{"formula": "Co2Fe2Ni3Pt", "sg": "Pmm2, #25", "case": "-2.4% uniaxial strain parallel to [100]", "xc": "DFT (PBE)", "DOS within ~0.2 eV of EF [states/eV per atom]": 0.757, "spin polarization P close to the Fermi level [%]": -58.05, "largest local magnetic moment (spin contribution) [Bohr magnetons]": 2.965, "energy relative to the unstrained structure [meV/atom]": 3.270, "uniaxial stress (tension positive) [GPa]": -3.414}
{"formula": "BBaF2InO3", "sg": "P-62c, #190", "xc": "PBE+D3(BJ)", "remark": "doubtful", "lowest q = 0 optical phonon frequency ν_opt (minus sign if imaginary) [cm⁻¹]": 72.27}
{"formula": "vacancy-ordered double perovskite Cl6Rb2Ti", "sg": "Fm-3m, #225", "xc": "HSE06 hybrid DFT", "theoretical minimum direct band gap [eV]": 3.561}
{"formula": "V3W4N7", "sg": "P3m1", "case": "+1.6% uniaxial strain along [0001], other dimensions held", "xc": "PET-OMat-S (machine-learned potential)", "energy relative to the unstrained structure [meV/atom]": 5.470, "uniaxial stress (tension positive) [GPa]": 11.04}
{"formula": "CGe2Si2Sn", "sg": "P3m1, #156", "case": "+2% (0001) biaxial strain, out-of-plane dimension fixed", "xc": "PET-MAD-S 1.6+D3(BJ) (machine-learned potential)", "energy relative to the unstrained structure [meV/atom]": 10.18, "avg. in-plane stress (+ = tension) [GPa]": 4.061}
{"formula": "Mo2Se8SnTi", "sg": "C2/m, #12", "xc": "GFN1-xTB (tight binding)", "remark": "doubtful: it relaxed to a cell whose proportions differ from the given one's by over 8%; without LO-TO splitting", "highest-frequency Γ mode without LO–TO splitting [cm⁻¹]": 253}
{"formula": "tetragonal PbTiO3", "sg": "P4mm", "xc": "B3LYP", "theoretical VBM–CBM gap [eV]": 3.2}
{"formula": "beta-Ta", "sg": "P42/mnm", "case": "-3% uniaxial strain along [001]", "xc": "DFT (PBEsol)", "a [Å]": 10.23, "lattice constant c [Å]": 5.122, "calculated density [g/cm3]": 16.82, "nearest-neighbor distance averaged over all atoms [Å]": 2.694, "shortest bond length from Ta to its first coordination sphere [Å]": 2.557, "longest Ta–neighbour distance in the first coordination sphere [Å]": 3.335, "expt.": "unstrained Ta (tetragonal beta-uranium type, P42/mnm): a = 10.194, c = 5.313 Å (X-ray diffraction); unstrained Ta (β, P42/mnm): density = 16.326 g/cm³"}
{"formula": "AlAs6In5", "sg": "Cm, #8", "case": "-2% uniaxial strain parallel to [010]", "xc": "DFT (PBEsol)", "mean atomic volume [Å3/atom]": 27}
{"formula": "BrCu-IV", "xc": "PBE+D3(BJ)", "lowest q = 0 optical phonon frequency ν_opt (minus sign if imaginary) [cm⁻¹]": 66.67}
{"formula": "ordered HfSe0.25S1.75", "case": "ultrathin sheet", "xc": "HSE06@PBE", "ionization potential (IP) [eV]": 6.7}
{"formula": "AsBa6BiNa2O12", "sg": "R-3, #148", "xc": "DFT (PBE)", "remark": "doubtful: it includes the strain energy of another functional's geometry", "E_form [eV per atom]": -2.1}
{"formula": "MgSc6HfO12", "sg": "C2", "xc": "DFT (PBE)", "remark": "doubtful", "directionally averaged hole effective mass (harmonic mean) [m_e]": 3.008}
{"formula": "Mg2PdPt", "sg": "Fm-3m, #225", "case": "-1% uniaxial strain parallel to [111]", "xc": "DFT (PBE)", "DOS within ~0.2 eV of EF [states/eV per atom]": 0.371, "mean magnitude of the group velocity on the Fermi surface [10⁵ m/s]": 7.644, "energy relative to the unstrained structure [meV/atom]": 0.946, "uniaxial stress (tension positive) [GPa]": -1.831}
{"formula": "h-BN", "sg": "P63/mmc", "xc": "DFT (PBE)", "remark": "doubtful: it includes the strain energy of another functional's geometry", "E_form [eV per atom]": -1.3, "expt.": "formation enthalpy = -250 kJ/mol (298 K, NIST-JANAF thermochemical tables)"}
{"formula": "Cr3Si-type Nb3Sb", "case": "-3.6% (001) biaxial strain, out-of-plane dimension fixed", "xc": "CHGNet 0.3.0 (machine-learned potential)", "remark": "without LO-TO splitting", "highest-frequency Γ mode without LO–TO splitting [cm⁻¹]": 213, "expt.": "unstrained Nb3Sb (Pm-3n): highest zone-centre phonon = 264.6 cm⁻¹ (single crystal, 33 K, Raman scattering)"}
{"formula": "HfO6PbSrZr", "sg": "I-4, #82", "xc": "DFT (PBEsol)", "E_form [eV per atom]": -3.0}
{"formula": "NbReS2Se2", "sg": "P3m1", "xc": "r²SCAN+rVV10", "remark": "doubtful: it includes the strain energy of another functional's geometry", "E_form [eV per atom]": -0.7}
{"formula": "LaBi3O8", "sg": "Cm", "case": "+4.5% biaxial strain in the (100) plane, other dimensions held", "xc": "r2SCAN meta-GGA", "avg. in-plane stress (+ = tension) [GPa]": 7.675}
{"formula": "O2SnTi", "sg": "R-3m, #166", "xc": "DFT-LDA", "remark": "doubtful", "DOS within ~0.2 eV of EF [states/eV per atom]": 0.496}
{"formula": "VCr2AlO6", "sg": "R3", "xc": "DFT (PBE)", "remark": "not the ground state; without LO-TO splitting", "highest-frequency Γ mode without LO–TO splitting [cm⁻¹]": 632}
{"formula": "ScGaN2", "sg": "R-3m", "case": "-0.5% biaxial strain in the (0001) plane", "xc": "DFT (PBE)", "out-of-plane strain normal to (0001) [%]": 0.222}
{"formula": "ordered Si2.5Ge0.5C2", "sg": "Imm2, #44", "case": "-1% uniaxial strain parallel to [010]", "xc": "r2SCAN meta-GGA", "mean atomic volume [Å3/atom]": 12}
{"formula": "AlHfN3Ti3", "sg": "P-3m1, #164", "case": "+0.5% uniaxial strain parallel to [0001]", "xc": "CHGNet 0.3.0 (machine-learned potential)", "mean atomic volume [Å3/atom]": 12}